As measured, CrNbF6 (I4/mmm) has a volume of 16.22 Å³/atom (293 K, diffraction). r2SCAN+U gives CrNbF6 (No. 123) a volume per atom of 15.9 Å³ per atom.
r2SCAN+rVV10 predicts that CuBe2AsS (No. 129) has a volume per atom of 14.8 Å³ per atom.